Computed values

HSE predicts that TaCrC (P3m1) has an average DOS within approximately ±0.2 eV of the Fermi level of 0.292 states/eV per atom, a ⟨vF⟩ of 5.485 10⁵ m/s, a G_VRH of 152.8 GPa, a polycrystalline Young's modulus (Hill) of 386.0 GPa, an elastic modulus C11 of 539.3 GPa and an elastic modulus C12 of 136.6 GPa. GGA-PBEsol gives cubic BaFeO3 a mean atomic volume of 11.8 Å³ per atom. Experiment gives BaFeO3 (R3m) a volume of 13.08 Å³/atom (293 K, diffraction). BEEF-vdW predicts that Mg4PtZnGe2 (P-6m2, No. 187) has a mean atomic volume of 19.2 Å³ per atom. GGA-PBEsol predicts that Sc4Al3GaO12 (P-1, No. 2) has a lowest optical phonon frequency at Γ (imaginary shown as negative) of 127.6 cm⁻¹, a mean clamped-ion dielectric constant of 4.560 and a directionally averaged long-wavelength refractive index of 2.135. GGA-PBEsol gives SrB2SiS6 (P1, No. 1) (remark: doubtful) an average electron effective mass of 0.43 m_e. MACE-MPA-0 (machine-learned potential) predicts that NbRu2Ni (P4/mmm) has a G_VRH of 102.8 GPa, a polycrystalline Young's modulus (Hill) of 272.2 GPa, an elastic modulus C11 of 361.2 GPa, an elastic modulus C12 of 198.4 GPa, an elastic modulus C13 of 211.9 GPa and an elastic modulus C33 of 347.6 GPa. HSE predicts that FeGa2Te4 (P-42m, No. 111) (under uniaxial strain of -1.2% in the [001] direction) (remark: not the ground state) has a largest local magnetic moment (spin contribution) of 3.607 Bohr magnetons, an elastic strain energy of 0.530 meV per atom and a uniaxial stress σ (positive in tension) of -0.435 GPa. r²SCAN+rVV10 gives Zr8Ni3Ge (P422, No. 89) a mean atomic volume of 18.6 Å³ per atom. LDA predicts that As2SSe2 (C2/m, No. 12) has an orientationally averaged effective hole mass (harmonic average) of 0.374 m_e. RPA@r²SCAN gives LiClF (I4/mmm, No. 139) an E_f of -1.93 eV/atom. DD-RSH-CAM gives Ge4F4I3Br (Cm, No. 8) a calculated energy gap of 3.85 eV. GGA-PBEsol gives NaGaS2 (P-3m1, No. 164) a mean atomic volume of 18.4 Å³ per atom. MACE-MPA-0 (machine-learned potential) gives Mg2Cd3S4Te (R3m, No. 160) (using the Mg2Zn3S4Te cell parameters) a lowest optical phonon frequency at Γ (imaginary shown as negative) of -26.52 cm⁻¹. r²SCAN predicts that LiBeSb (P63mc) has a unit-cell edge length a of 4.170 Å, a c of 6.779 Å, a density ρ of 4.480 g/cm3 and an average nearest-neighbor distance of 2.563 Å. Experiment gives LiBeSb (P63mc) a = 4.154, c = 6.739 Å (diffraction). GGA-PBEsol predicts that HgNi (Pm-3m, No. 221) ((001) biaxial strain, ε = -0.75%) has a lowest optical phonon frequency at Γ (imaginary shown as negative) of 184.2 cm⁻¹. GGA-PBEsol gives ZrVC (Cmmm, No. 65) an average DOS within approximately ±0.2 eV of the Fermi level of 0.657 states/eV per atom, a direction-averaged ωp of 3.447 eV and a product of resistivity and electron mean free path, averaged over directions of 13.40 10⁻¹⁶ Ω m². r²SCAN predicts that ZrTi (P4/mmm, No. 123) has an average DOS within approximately ±0.4 eV of the Fermi level of 1.529 states/eV per atom and an alloy formation energy referenced to the Fm-3m phases of zirconium and titanium of 40.69 meV per atom. PET-MAD-S 1.6 (machine-learned potential) gives ZrNb2CN2 (I4mm, No. 107) an elastic modulus C44 of 103.0 GPa, a Poisson's ratio (Hill) of 0.261, a longitudinal sound velocity vl (polycrystalline) of 7.483 km s⁻¹, a polycrystalline transverse sound velocity of 4.256 km s⁻¹ and an elastic-constant Debye temperature TD of 623.0 K. GGA-PBEsol gives MgCdPd3Si (R3m, No. 160) (under uniaxial strain of -1.6% in the [1-100] direction) a lowest optical phonon frequency at Γ (imaginary shown as negative) of -42.08 cm⁻¹. HSE06+D3(BJ) predicts that tetragonal germanium monophosphide (I4mm, No. 107) has a calculated energy gap of 0.00 eV. Measurements on GeP (C2/m) find a band gap of 0.9 eV. r²SCAN predicts that BaLaCuS2Te (Cmcm, No. 63) has a mean atomic volume of 29.9 Å³ per atom. GGA-PBEsol predicts that BaMgBiF (P4/nmm, No. 129) (+2% (001) biaxial strain, out-of-plane dimension fixed) has an elastic strain energy of 6.287 meV per atom and a ⟨σ∥⟩ (tension positive) of 1.841 GPa. PBEsol+SOC predicts that full-Heusler TiMn2Si has a calculated energy gap of 0.00 eV. LDA predicts that TaRhZn2 (P4mm, No. 99) has an average DOS within approximately ±0.2 eV of the Fermi level of 0.375 states/eV per atom and a ⟨vF⟩ of 3.051 10⁵ m/s.